Calculated properties

crystal, symmetry, case, functional, remark, result, experiment
Cd₃S₃Te₂Zn₂, I4̄m2, -, Stillinger-Weber (force field), -, elastic constant C44 36.87 GPa; Poisson's ratio (Hill average) 0.291; longitudinal speed of sound in a polycrystal 4.515 km/s; transverse speed of sound in a polycrystal 2.450 km/s; elastic Debye temperature 274.4 K, -
O₆ScTi₂V, R3, R3 order with 88% unlike pairs, mBEEF, doubtful: it includes the strain energy of another functional's geometry, energy of formation -3.19 eV per atom, -
HgLi₂Se₄Si, Pmn2₁, -, r²SCANh, -, calculated smallest direct gap 2.435 eV; median energy of the optical transitions 6.409 eV, -
SbTe₂Tl, R3̄m, -, DFT-r2SCAN, -, volume 34.2 Å³ per atom, volume = 32.93 Å³/atom (diffraction)
Sr5PbS6, P-31m, -, DFT-r2SCAN, -, hole mass (harmonic mean over directions) 0.644 m_e; shear modulus (Hill average) 30.56 GPa; Young's modulus (Hill average) 76.63 GPa; elastic constant C11 86.81 GPa; elastic constant C12 36.53 GPa, -
ordered Ga₀.₂Al₀.₈P, I4̄m2, -, vdW-DF-C09, doubtful, mean electron mass 0.33 electron masses, -
AsIn₃Sb₂, I4̄m2, -, MACE-MPA-0 (machine-learned potential), without LO-TO splitting, top optical phonon 194 cm⁻¹, -
Bi3SbSe2Te4, Pm, "+2% biaxial strain in the (010) plane, other dimensions held", evGW0@r²SCAN, -, calculated smallest direct gap 0.714 eV, -
GeMnO₄, C2/m, -, DFT-r2SCAN, doubtful: it includes the strain energy of another functional's geometry, energy of formation -1.78 eV per atom, -
MgNi2Ga, Pm-3m, -, r²SCAN+rVV10, -, energy of formation -0.29 eV per atom, -
Ba2HFBr2, P-4m2, -, DFT-HSE06, -, energy of formation -2.47 eV per atom, -
Al₄SSeSi₂, P1, -, DFT-PBEsol, -, energy relative to the I-4 order 40.30 meV/atom, -